First-principles data

crystal  space group  case  method  remark  result  experiment
Ge2Sn4SiC  Amm2  -  HSE06 hybrid DFT  -  v_t (polycrystal) 2.618 km s⁻¹; Debye temperature Θ_D from the average sound velocity 296.4 K  -
MnHgSeTe  P3m1  -  HSE06 hybrid DFT  not the ground state  enthalpy of formation -0.56 eV/atom  -
Be₂Zn₃S₄Te  R3m  -  r2SCAN meta-GGA  without LO-TO splitting  highest optical phonon frequency at Γ 612 cm⁻¹  -
K2CaZn2Te4  C2/m  -  GGA-PBEsol  without LO-TO splitting  highest optical phonon frequency at Γ 216 cm⁻¹  -
copper vanadium telluride Cu₂VTe₄  P4̄2m  -  SCAN+rVV10  -  enthalpy of formation -0.14 eV/atom  -
SrCaLa2Pt  P4/mmm  -  GGA-PBEsol  -  wavenumber of the lowest-lying optical phonon at the Brillouin zone centre (negative if imaginary) 45.28 cm⁻¹; e-ph resistivity at 300 K (I ∥ ab) 76.09 micro-ohm cm; e-ph resistivity at 300 K (I ∥ c) 92.58 micro-ohm cm; e-ph coupling constant 0.562; 300 K electron mean free path 3.182 nm  -
InAlCl6  C2  +1% biaxial strain in the (001) plane  PET-MAD-S 1.6+D3(BJ) (machine-learned potential)  -  wavenumber of the lowest-lying optical phonon at the Brillouin zone centre (negative if imaginary) 83.05 cm⁻¹  -
Al4PAs3  Pmm2  -  GGA-PBEsol  -  v_t (polycrystal) 3.475 km s⁻¹; Debye temperature Θ_D from the average sound velocity 409.6 K  -
Zr2ZnGa3  R-3m  -  GGA-PBEsol  -  enthalpy of formation -0.55 eV/atom  -
Nb₂Mo₂V₃CrC₄  I4mm  -  SevenNet-0 (machine-learned potential)  -  arithmetic mean of the Voigt and Reuss shear moduli 76.26 GPa; Hill-averaged Young's modulus 207.0 GPa; ω_max(Γ) of the simulation cell 741.0 cm⁻¹; alloy formation enthalpy from the P4mm parent compounds NbMoCr₂C₂ and NbMoV₂C₂ -0.824 meV atom⁻¹; Poisson's ratio (Voigt–Reuss–Hill average) 0.357; isotropic aggregate V_P 6.754 km s⁻¹  -
rubidium iodate  R3m  -  rSCAN  -  volume per atom 18.4 Å3/atom  RbIO3 (Pm-3m): volume = 18.47 Å³/atom (diffraction)
wurtzite magnesium telluride  P6₃mc  -  B1WC  -  calculated E_g (direct) 3.374 eV  band gap = 3.49 eV (β, wurtzite, direct)
gold lanthanum oxide AuLaO₂  P6₃/mmc  -  rSCAN  -  calculated bandgap 0.43 eV  -
zirconium tantalum niobium germanide Zr₂TaNbGe₂  Immm  (001) in-plane biaxial strain of +3%  SCAN+rVV10  -  volume per atom 19.1 Å3/atom  -
LaScPt2Zn  I-4m2  -  r2SCAN meta-GGA  -  enthalpy of formation -1.08 eV/atom  -
Y3Pt2Zn  P4/mmm  -  PBEsol+SOC  -  calculated bandgap 0.00 eV  -